DFT results

[r²SCAN] orthorhombic Cu3CSe [Amm2, #38]: density of states within about 0.2 eV of the Fermi energy = 0.444 states/eV per atom
[rev-vdW-DF2] Hf2TiS3Se3, freestanding sheet, +2% in-plane biaxial strain: ionization potential = 5.99 eV
[HSE06] CuCrS2 [R3m], +1% biaxial strain in the (0001) plane: maximum local spin moment = 3.068 μ_B; vs lab value: unstrained CuCrS2 (R3m): ordered moment = 2.37 μB (for Cr, by neutron diffraction)
[r2SCAN+rVV10] orthorhombic SiGe [Pmma, #51]: volume = 21.3 Å^3/atom
[PBE] hexagonal La2O3 [P6/mmm, #191], input structure in space group P-62m (remark: doubtful: it includes the strain energy of another functional's geometry): formation energy per atom = -3.17 eV per atom; vs lab value: La2O3 (P-3m1): formation enthalpy = -1792 kJ/mol, or -3.714 eV/atom (powder, 298.15 K, assessed combustion and solution calorimetry)
[PBE+D3(BJ)] fluorite-type LaH2 [Fm-3m, #225]: min. optical phonon freq. at Γ (imag. as negative) = 834.4 cm⁻¹
[PBE] monoclinic ScInAl2N4 [Pm, #6] (remark: doubtful): hole eff. mass (directional harmonic avg.) = 0.726 m₀
[PBEsol] cubic PbZrO3 [Pm-3m]: min. optical phonon freq. at Γ (imag. as negative) = -131.8 cm⁻¹
[PET-MAD-S 1.6 (machine-learned potential)] trigonal InGaNAs [P3m1, #156]: volume = 19.0 Å^3/atom
[PBE] Hf3S4Se2, freestanding sheet, in-plane uniaxial ε = -0.5%, ⊥ shortest lattice translation: CBM depth below vacuum = 5.03 eV
[PBE] wurtzite-derived ZnSiN2, uniaxial [100] strain of -0.75%: hole eff. mass (directional harmonic avg.) = 1.202 m₀
[PBE] orthorhombic TiW [Cmmm, #65], uniaxial [010] strain of -3% (remark: without LO-TO splitting): highest phonon wavenumber at q = 0 (without LO–TO splitting) = 233 cm⁻¹